At the HISS level, Ca2 F1 In1 O3 (space group P4/nmm) shows a theoretical direct gap E_g,dir of 5.720 eV and a harmonic average of the effective mass of holes over crystal directions of 0.742 m0.

According to HSE12s, B2 Co1 Ni1 (space group Amm2) (at 12 GPa) has an average volume per atom of 7.3 Å³ per atom.

At the DFT-r2SCAN level, Be2 Se3 Zn1 (space group Cc) ((001)-plane biaxial strain: +2.4%) shows an average volume per atom of 19.6 Å³ per atom.

At the DFT-r2SCAN level, Co1 Nb4 Pd1 Ti6 (space group I4/mmm) shows a lowest optical-branch frequency at the BZ center (negative for an imaginary mode) of -26.42 cm^-1.

At the DFT-PBEsol level, YLuZnIn (space group I-4m2) shows a theoretical VBM–CBM gap of 0.00 eV.

At the DFT-HSE06 level, rutile SnO2 (space group P4_2/mnm) ((100)-plane biaxial strain: +1%) shows a theoretical direct gap E_g,dir of 2.677 eV. Experimentally, unstrained SnO2 (P42/mnm) has a band gap of 3.6 eV (300 K, optical).

At the PET-OMat-S (machine-learned potential) level, Co1 Ge1 Ti1 (space group P-62m) shows an average volume per atom of 13.8 Å³ per atom.

According to DFT-r2SCAN, Cu2 Ga2 Lu1 Zr1 (space group P-6m2) has an average volume per atom of 17.3 Å³ per atom.

According to DFT-r2SCAN, Ge1 Li2 Mg1 S2 Se2 (space group C2) has a max. Γ phonon freq. (computed cell) of 385.2 cm^-1 and a mixing energy relative to Li2MgGeS4 and Li2MgGeSe4 in the I-4 structure of 4.949 meV atom⁻¹.

According to DFT-HSE06, C2 Ta2 Zr1 (space group Immm) has an average volume per atom of 13.8 Å³ per atom.

According to PBEsol+SOC, Fe1 Ni1 Pt1 (space group I4mm) ((110)-plane biaxial strain: +2.4%) has a N(E) within ~0.2 eV of E_F of 0.878 states/eV per atom, a max. atomic spin moment m_s of 2.830 Bohr magnetons and a maximum absolute local orbital moment of 0.064 Bohr magnetons.

At the HSEsol+SOC level, Cu1 Ir1 Sc1 (space group Cmcm) shows an average volume per atom of 15.6 Å³ per atom.